Computed values

Zn2Cd2HgSe5 [P3m1] by PET-MAD-S 1.6 (machine-learned potential) => shear modulus (Hill average) 18.42 GPa, Young's modulus (Hill average) 49.38 GPa, elastic constant C11 74.19 GPa, elastic constant C12 38.78 GPa, elastic constant C13 35.48 GPa, elastic constant C33 98.11 GPa
ZrSn3S8 [R-3m], +1.5% biaxial strain in the (0001) plane by PBEsol => volume 24 Å³ per atom
WMoSe4, sheet, +0.8% uniaxial strain along a shortest lattice vector by PBEsol (remark: without LO-TO splitting) => highest zone-center phonon 342 cm⁻¹
MnTe [P63/mmc], +3.6% biaxial strain parallel to (0001) by SevenNet-0 (machine-learned potential) => energy relative to the unstrained cell 13.26 meV/atom, mean in-plane stress, positive in tension 2.492 GPa
cubic Laves phase NbCo2, -3% biaxial strain parallel to (001) by PBE => volume 12 Å³ per atom; vs experiment: unstrained NbCo2 (Fd-3m): volume 12.95 Å³/atom (diffraction)
Li2BiNbO6 [R-3], P = 8 GPa by PBEsol => theoretical smallest direct gap 1.812 eV
Pb2HfTiO6 [P4/mmm] by GW (G₀W₀@PBEsol) => theoretical smallest direct gap 2.945 eV
Mg2Zn3O5 [R3m], P = 8 GPa by PBE => volume 12 Å³ per atom